Simulation summary

GdBO3 [C2/c] by DFT-r2SCAN (remark: the magnetic order is undecided) => maximum on-site magnetic moment 6.87 Bohr magnetons, magnetisation μ_0M 0.00 T, energy of the lowest non-ferromagnetic order relative to the ferromagnetic state -2 meV per magnetic atom; vs measured: saturation moment per atom 1.32 μB (powder, 2 K, magnetisation saturated in 9 T)
Co2Sn3Se3(31-42) slab [R-3], spin-unpolarized by DFT-r2SCAN => surface energy γ 0.94 J m⁻²